{"compound": "cubic Li2O", "space_group": "Fm-3m", "method": "r²SCAN", "bulk modulus [GPa]": 87, "experiment": "bulk modulus = 82 GPa (300 K, from elastic constants by inelastic neutron scattering)"}
{"compound": "rocksalt KCl", "method": "MS2", "bulk modulus [GPa]": 19, "experiment": "bulk modulus = 17.4 GPa (rocksalt, 293 K)"}
{"compound": "AlTa2C MAX phase", "space_group": "P63/mmc", "method": "vdW-DF3-opt2", "bulk modulus [GPa]": 200, "experiment": "bulk modulus = 251 GPa (by compression in a diamond-anvil cell)"}
{"compound": "orthorhombic Ru3Ba4O10", "space_group": "Cmce", "method": "GGA-PBEsol", "bulk modulus [GPa]": 112, "experiment": "bulk modulus = 113.3 GPa (X-ray diffraction to 5.4 GPa)"}